BaMgAuZn (space group R3m), neutral Mg_Au, supercell of 32 atoms by hybrid DFT (HSE06) => density of states within about 0.4 eV of the Fermi level 0.505 states/eV per atom
La3HfSb5 (space group P63/mcm), Y substituting for La, 1 in 12 by hybrid DFT (HSE06) => density of states within about 0.4 eV of the Fermi level 0.246 states/eV per atom
Sr4Mg4GaSn3 (space group Pm) by SCAN+rVV10 => density of states within about 0.4 eV of the Fermi level 0.313 states/eV per atom
BaSr2Zn (space group C2/m), Mg_Zn, substitution level 1/8 by r2SCAN+SOC => density of states within about 0.4 eV of the Fermi level 0.984 states/eV per atom
SrAu3Sn2 (space group C2/m) by DFT (LDA) => density of states within about 0.4 eV of the Fermi level 0.321 states/eV per atom
Pt5SbSi (space group P4/mmm) by hybrid DFT (HSE06) => density of states within about 0.4 eV of the Fermi level 0.334 states/eV per atom
BaRhPt2Ga4 (space group R-3m), neutral Ga vacancy (13-fold site), 32-atom cell by r2SCAN+SOC => density of states within about 0.4 eV of the Fermi level 0.402 states/eV per atom
SrLaSi4 (space group I-4m2) by hybrid DFT (HSE06) => density of states within about 0.4 eV of the Fermi level 0.251 states/eV per atom
Y2PdAu3Ga4 (space group C222), Sn substituting for Ga (site 2 of 3), 1 in 12 by DFT (r2SCAN) => density of states within about 0.4 eV of the Fermi level 0.439 states/eV per atom
Rh3Pt5 (space group C2) by DFT (PBEsol) => density of states within about 0.4 eV of the Fermi level 1.564 states/eV per atom
La2Ir4AsP3 (space group P-4m2), neutral V_Ir (site 3 of 3), supercell of 30 atoms by hybrid DFT (HSE06) => density of states within about 0.4 eV of the Fermi level 0.284 states/eV per atom
FePd7 (space group Fmmm), Ni_Pd (next to 12 Pd), substitution level 1/28 by DFT (r2SCAN) => density of states within about 0.4 eV of the Fermi level 0.858 states/eV per atom, spin polarisation near the Fermi level -37.53 %, net spin moment of the cell 24.07 μB, largest spin moment on one atom 3.598 μB
Cu3AgAu4O8 (space group Pm) by rev-vdW-DF2 => density of states within about 0.4 eV of the Fermi level 0.405 states/eV per atom, energy of mixing from AgAuO2 and CuAuO2 in the P21/m structure 18.56 meV/atom
Fe3Ge (space group Pm-3m) by optB88-vdW => density of states within about 0.4 eV of the Fermi level 0.934 states/eV per atom, spin polarisation near the Fermi level -52.28 %, largest spin moment on one atom 2.127 μB; vs experimental value: ordered moment = 2.2 μB (for Fe, by magnetisation measurements)
RhNi4CuAl6 (space group Amm2) by r2SCAN+rVV10 => density of states within about 0.4 eV of the Fermi level 0.374 states/eV per atom
La2AgAu3Sn4 (space group P-4m2), neutral V_Au (5-fold site), supercell of 30 atoms by hybrid DFT (HSE06) => density of states within about 0.4 eV of the Fermi level 0.343 states/eV per atom